Simulation summary

Within HSE06, half-Heusler RhScTe is found to have a calculated smallest direct gap of 1.00 eV and a calculated band gap including spin-orbit coupling of 0.92 eV.
Within a hydrogen-like model (on r2SCAN's band mass), Al on Be's site in Be2GeSiAs4 (I-4) (remark: a hydrogen-like estimate) is found to have a HSE06 ionization energy of the deepest defect level, measured from the nearer band edge of 0.03 eV and a HSE06 aluminum donor ionization energy of 0.03 eV.
Within r2SCAN, Zn_{i} in Nb4SrO6 (P4/mmm) is found to have a difference in total cell magnetic moment (with minus without one interstitial Zn atom) of 0.00 μB.
an Ag3PO4(1 1 0) slab (P-43n) was studied in r2SCAN, where its ionization energy equals 5.30 eV.
a Nb2Mg4O9(0001) slab (P-3c1) was studied in r2SCAN, where its γ_surf equals 1.21 J/m2.
Within r2SCAN, against HSE06's band edges, Sn_{Ca} in ZnCaOS (P6_3mc) is found to have a donor ionization energy ΔE_D from the conduction band edge of 2.30 eV, a depth ΔE of the deepest defect level from the closer of E_c and E_v of 1.74 eV, a photon energy ħω_max at the maximum of the defect emission band of 1.58 eV and a defect capture barrier E_b (classical) of 0.86 eV.
Within r2SCAN+rVV10, a ZnCd2Te2Se(1 0 0) slab (Cmc2_1) is found to have an ionization energy of 5.67 eV.
Ta11O2 (P1) was studied in r2SCAN, where its E_f equals -0.61 eV per atom.
As measured, W18O49 (P2/m) has a volume of 13.16 Å³/atom (diffraction). γ-tungsten oxide (W18O49) was studied in r2SCAN+U, where its volume equals 13.2 Å³/atom.
Within r2SCANh, AlIn7La24O48 (Cm) is found to have a volume of 16.3 Å³/atom.
VPaO5 (Pbcm) (ion: Cu, by: interstitial, directions: 1) was studied in r2SCAN (on a learned potential's structures, which DFT didn't relax again where its forces were small, with any size correction from that potential's own relaxations), where its interstitial Cu migration barrier along the lowest-energy path equals 0.952 eV.
an InEr3Se2(0 1 0) slab (Immm) was studied in the study of adsorption in HSE06 (starting from r2SCAN's structures), where its hydrogen adsorption energy calculated with the HSE06 hybrid functional equals -0.38 eV.
Ce2SiBr2 (R-3m) was studied in r2SCAN+D4, where its E_f equals -1.55 eV per atom.
The (01-12) surface of ScTi2N2 (P-3m1) was studied in r2SCAN+rVV10, where its workfunction equals 3.17 eV.
Within r2SCAN, LiSb3O8 (P21/c) is found to have a compression modulus of 152 GPa.
Fe5Sr5O14 (Pmmm) was studied in r2SCAN, where its volume equals 11.9 Å³/atom.